In the lab, FePd3 (Pm-3m) at ambient pressure shows a saturation moment per atom of 1.147 μB (experimental moment per unit cell).
Q: What does DFT-LDA give for L12 FePd₃ (at 5 GPa)?
A: The net magnetization is 1.1 μB/atom.

Q: What does hybrid DFT (HSE06) give for AsAu₃BaPb₄Sr in Pmm2, no. 25?
A: The DOS near EF (about ±0.2 eV) is 0.390 states/eV per atom.